Calculated properties

r²SCAN+U predicts that BaLaNiNbO6 in P1 has a shear modulus of 71.4 GPa, a modulus of elasticity of 185 GPa, a ν of 0.30, a density of 6.67 g/cm³, a modulus of hydrostatic compression of 151 GPa and an A^U of 0.14.
DFT (r2SCAN) gives CeNi2B2C in I4/mmm a net spin moment of 0.1 μB per atom.
r²SCAN+rVV10 gives C10H10Cl10Cu3N2 in P-1 a cell volume per atom of 14 Å3/atom. As measured, C10H10Cl10Cu3N2 (P-1) has a volume of 14.90 Å³/atom (150 K, diffraction).
DFT (r2SCAN) gives YIr3 in R-3m a bare intraband plasma frequency ħω_p of 3.12 eV, a lowest of the three principal unscreened plasma energies of 2.98 eV, a first (lowest) plasmon energy of 14.93 eV, a plasmonic quality factor −ε_1/ε_2 at 633 nm of 0.32, a solar energy absorption of an opaque layer of 35 % and a T_lum (film thickness 10 nm) of 16 %.
r²SCAN+rVV10 gives antimony-121 Mössbauer spectra of BaLaSb2Te6 in P2_1/c a ⟨δ⟩ relative to InSb of -5.74 mm/s.
hybrid DFT (HSE06) predicts that SrPb2MnBr8 in P2/m has a maximum absolute local magnetic moment on Mn (atomic-sphere integration) of 4.57 Bohr magnetons.
DFT (r2SCAN) predicts that Cu2CdGeSe4 in Pc has a hull distance of 15 meV/atom, an energy of cohesion of 3.26 eV per atom and a density of 5.63 g/cm³. In the lab, Cu2CdGeSe4 (α, stannite type, I-42m) shows a density of 5.45 g/cm³.
DFT (r2SCAN) gives Zr2Pd3Cu2 in C2/m a cell volume per atom of 16 Å3/atom.
r²SCAN+U gives YFeW2O8 in P-1 an abs(m_spin) on Fe (SOC) of 3.34 Bohr magnetons.
r²SCAN shifted to the HSE06 gap gives Na2TiSi4O11 in I4/m an ordinary-ray index of refraction at a wavelength of 589 nm of 1.64 and a RI at 589 nm (along c) of 1.81. In experiments on it, the refractive index is 1.612 (narsarsukite, at 589 nm, tetragonal).
r²SCAN+U predicts that Cs2NaPuBr5 in Cmc21 has a DOS-weighted average of E − E_VBM over occupied Br 4p states of -4.74 eV.
DFT (r2SCAN) gives ScZr2Fe4Ge4 in Immm a cell volume per atom of 16 Å3/atom.